cubic ZrOS, Cl replacing S, 1 of 8 replaced | PBE | lattice parameter a 5.750 Å | ⟨d⟩ from the doped site to its 11 NNs 2.949 Å | relative change in mean atomic volume 0.254 %
rock-salt NaF (Fm-3m) | revPBE+D3(BJ) | volume 12.6 Å³ per atom [experiment: volume = 12.49 Å³/atom (341 K, diffraction)]